crystal & space group & case & functional & remark & result & experimental value \\
\hline
Ga5InN4As2 & P3m1 & - & r2SCAN meta-GGA & - & mean atomic volume 15.6 Å³/atom & - \\
ordered In$_{0.5}$Al$_{0.5}$Sb & P-4m2, tetragonal & at 8 GPa & r2SCAN meta-GGA & - & a 4.323 Å; unit-cell parameter c 6.101 Å; mass density 5.611 g/cm3; mean NN distance 2.616 Å; shortest bond length from In to its first coordination sphere 2.710 Å; longest In–X distance (X = first-shell neighbor) 2.710 Å & - \\
Bi$_2$STe$_2$ & - & nanosheet & PBE0@PBE & - & theoretical electronic band gap 2.16 eV & - \\
AlBN$_2$ & Pmm2, orthorhombic & at 2 GPa & GLLB-SC & - & m$_e$* 0.48 m_e & - \\
As$_3$Sb & Pm, monoclinic & +1.6% uniaxial strain along [001] & DFT (PBEsol) & - & longest Sb–X distance (X = first-shell neighbor) 3.101 Å; strain averaged over the two transverse directions -0.081 % & - \\
antimony sulfide & C2/m, monoclinic & -4.5% uniaxial strain along [100] & revPBE+D3(BJ) & - & ΔE vs. the undeformed cell 6.997 meV per atom; uniaxial tensile stress (negative in compression) -2.347 GPa & - \\
tin antimonide & P-6m2, hexagonal & - & DFT-LDA & - & mean atomic volume 25.6 Å³/atom & SnSb (Fm-3m): volume 28.79 Å³/atom (diffraction) \\
LuFeIn3 & P4/mmm & - & DFT (PBE) & - & magnetization M 0.13 μB per atom & - \\
MnFeNi$_2$ & P4/mmm, tetragonal & - & MACE-MPA-0 (machine-learned potential) & not the ground state & G$_{Hill}$ 98.45 GPa; aggregate Young's modulus Y (VRH) 246.4 GPa; single-crystal elastic constant C11 215.4 GPa; single-crystal elastic constant C12 106.5 GPa; single-crystal elastic constant C13 136.4 GPa; single-crystal elastic constant C33 359.1 GPa & - \\
PbHgSSe & P6$_3$mc, hexagonal & - & r2SCAN meta-GGA & - & theoretical electronic band gap 0.87 eV & - \\
lithium sulphide & P6$_3$/mmc, hexagonal & - & WC & - & theoretical electronic band gap 3.32 eV & - \\
molybdenum(V) oxide & Cmmm, orthorhombic & - & rev-vdW-DF2 & - & ω$_{max}$(Γ) of the simulation cell 716.8 1/cm & - \\
Ta$_5$NbN$_6$ & Cm, monoclinic & -3% uniaxial strain along [010], other dimensions held & DFT (PBE) & - & mean NN distance 2.080 Å; shortest bond length from N to its first coordination sphere 2.047 Å; longest N–X distance (X = first-shell neighbor) 2.158 Å & - \\
CuAl3 & C2/m & +2.4% uniaxial strain along [100], other dimensions held & EAM (force field) & without LO-TO splitting & ω$_{max}$(Γ) 427 1/cm & - \\
indium monotelluride & Fm-3m, cubic & at 2 GPa & PET-OMat-S (machine-learned potential) & without LO-TO splitting & ω$_{max}$(Γ) 82 1/cm & - \\
MnP-type NiSi & Pnma & -0.5% biaxial strain in the (001) plane & r2SCAN meta-GGA & - & longest Ni–X distance (X = first-shell neighbor) 2.689 Å; ε$_{zz}$ (z normal to the (001) plane) 0.432 % & - \\
FeCo & Pm-3m, cubic & on the lattice of TiCo & DFT (PBE) & doubtful & electronic density of states near the Fermi level (within about 0.2 eV) 0.612 states/eV per atom; mean Fermi velocity ⟨v$_F$⟩ 4.286 10⁵ m/s; spin polarisation in the vicinity of the Fermi level -46.00 % & - \\
tin(IV) sulfide & - & nanosheet, +0.75% biaxial strain in its plane & DFT (PBEsol) & without LO-TO splitting & ω$_{max}$(Γ) 352 1/cm & - \\
ordered Ta$_{0.6}$Nb$_{0.4}$Ru & P4/mmm, tetragonal & - & PET-MAD-S 1.6 (machine-learned potential) & doubtful: it relaxed to a cell whose proportions differ from the given one's by over 8% & bulk modulus B 203 GPa & - \\
Hf$_2$TiNbN$_4$ & Imma, orthorhombic & Imma order with 62% unlike pairs & PET-MAD-S 1.6 (machine-learned potential) & - & speed of sound (shear waves, polycrystal) 3.282 km s⁻¹; Θ$_D$ (elastic) 491.5 K & - \\
ordered MoS$_{1.5}$Se$_{0.5}$ & P3m1, trigonal & - & PBE+D3(BJ) & - & m$_e$* 0.58 m_e & - \\
Zr$_6$FeTe$_2$ & P-62m, hexagonal & - & MACE-MPA-0 (machine-learned potential) & - & mean atomic volume 21.2 Å³/atom & - \\
HfTi2NiSi4 & Pm & -1% uniaxial strain along [001] & DFT (PBEsol) & - & longest Si–X distance (X = first-shell neighbor) 2.788 Å; strain averaged over the two transverse directions 0.365 % & - \\
TiTaGe2Si2 & F222 & - & DFT-LDA & - & formation energy from the elements -0.49 eV atom⁻¹ & - \\